{"compound": "LiY6Ni2 intermetallic", "space_group": "No. 71", "method": "PBEsol", "compression modulus [GPa]": 50}
{"compound": "ZnMnSi2O6", "space_group": "No. 15", "method": "r2SCAN, with HSE06's ε∞", "static εr": 9.2}
{"compound": "Li2HgTl intermetallic", "space_group": "No. 123", "system": "(102) slab", "method": "r2SCAN+rVV10", "work function [eV]": 3.62}
{"compound": "Ca3Au2Bi intermetallic", "space_group": "No. 62", "system": "(001) slab", "method": "r2SCAN+rVV10", "work function [eV]": 3.39}
{"compound": "MgNiSi2O6", "space_group": "No. 15", "system": "temperature: 300", "method": "Boltzmann equation in PET-OMat, on a structure that the potential relaxed and DFT didn't", "remark": "without scattering by spins", "direction-averaged lattice thermal conductivity at 300 K from the phonon BTE with a machine-learning interatomic potential [W/m·K]": 9.63, "lattice contribution to the thermal conductivity at 300 K, maximum over all directions (Boltzmann transport, machine-learnt potential) [W/m·K]": 14.09, "lattice thermal conductivity along the least conductive direction at 300 K (BTE, machine-learned potential) [W/m·K]": 6.23, "κL,max/κL,min at 300 K (MLIP, BTE)": 2.26, "average lattice thermal conductivity without isotope scattering at 300 K from the Boltzmann transport equation with a machine-learned interatomic potential [W/m·K]": 9.74, "phonon thermal conductivity along a at 300 K from the BTE with MLIP force constants [W/m·K]": 6.87}
{"compound": "calcite-type scandium borate", "method": "full matrix elements in PBEsol, on HSE06's bands", "electron mobility calculated with full electron–phonon matrix elements [cm2/V·s]": 20}
{"compound": "CrB-type niobium monoboride", "method": "isotropic Eliashberg theory in r2SCAN", "Tc (iso. Eliashberg, r2SCAN, incl. any SOC correction) [K]": 0.0}
{"compound": "bismuth gallium oxide Bi2Ga4O9", "space_group": "No. 18", "method": "HSE06", "calculated minimum direct band gap [eV]": 4.23, "experimental value": "Bi2Ga4O9 (Pbam): band gap = 2.75 eV (powder)"}